{"compound": "K3AgZr2Se6", "space_group": "C2/m", "method": "r2SCAN + spin-orbit coupling", "r2SCAN gap with the coupling [eV]": 1.45}
{"compound": "(C6H10N2)Cl2", "space_group": "P-1", "method": "r2SCAN + spin-orbit coupling", "r2SCAN gap with the coupling [eV]": 4.20}
{"compound": "C4H8CdF4MoN2O4", "space_group": "P3221", "method": "r2SCAN + spin-orbit coupling", "r2SCAN gap with the coupling [eV]": 3.19}
{"compound": "hcp Xe", "space_group": "P63/mmc", "method": "r2SCAN + spin-orbit coupling", "r2SCAN gap with the coupling [eV]": 6.53, "observed": "Xe (Fm-3m): band gap 9.3 eV (exciton series limit in absorption and reflection)"}
{"compound": "LaAlO3", "space_group": "Cmcm", "method": "r2SCAN + spin-orbit coupling", "r2SCAN gap with the coupling [eV]": 5.01, "observed": "LaAlO3 (perovskite, R-3c): band gap 5.6 eV"}
{"compound": "Cs2Rb4Be2O5", "space_group": "C2/m", "method": "r2SCAN + spin-orbit coupling", "r2SCAN gap with the coupling [eV]": 2.97}
{"compound": "Li2Ca3Br8", "space_group": "Cmce", "method": "r2SCAN + spin-orbit coupling", "r2SCAN gap with the coupling [eV]": 5.03}
{"compound": "CrPHS", "space_group": "R3m", "method": "r2SCAN + spin-orbit coupling", "r2SCAN gap with the coupling [eV]": 0.78}
{"compound": "CuScSnTe3", "space_group": "P21/m", "method": "r2SCAN + spin-orbit coupling", "r2SCAN gap with the coupling [eV]": 0.47}
{"compound": "LaAsP", "space_group": "P21/c", "method": "r2SCAN + spin-orbit coupling", "r2SCAN gap with the coupling [eV]": 0.19}
{"compound": "Tl2PbGeCl6", "space_group": "C2/m", "method": "r2SCAN + spin-orbit coupling", "r2SCAN gap with the coupling [eV]": 1.53}
{"compound": "C13H15N2O5PS", "space_group": "P-1", "method": "r2SCAN + spin-orbit coupling", "r2SCAN gap with the coupling [eV]": 3.19}